Computed values

crystal	space group	system	theory	average volume per atom [A^3/atom]	experiment
RuWMoO$_8$	No. 8	(100) in-plane biaxial strain of +0.75%	MACE-MPA-0 (machine-learned potential)	14	-
CePtIn$_2$	No. 63	-	PET-OMat-S (machine-learned potential)	23	-
TiTa$_2$Fe$_3$	No. 123	-	MACE-MPA-0 (machine-learned potential)	14	-
HgCr$_2$O$_4$	No. 141	(100) in-plane biaxial strain of -2%	HSE06	11	unstrained HgCr2O4 (Fd-3m): volume 11.53 Å³/atom (293 K, diffraction)
In4GaP5	I-4	-	SevenNet-l3i5+D3(BJ) (machine-learned potential)	24	-
W$_3$Co$_2$Al$_3$	No. 189	(11$\bar{2}$0) in-plane biaxial strain of +2.4%	HSE06	14	-
4H hexagonal Ag	-	under uniaxial strain of -1% in the [11$\bar{2}$0] direction	PBEsol	17	unstrained Ag (P63/mmc): volume 18.04 Å³/atom (diffraction)
Fe$_6$PtPd	No. 225	under uniaxial strain of +0.5% in the [001] direction	MS2	13	-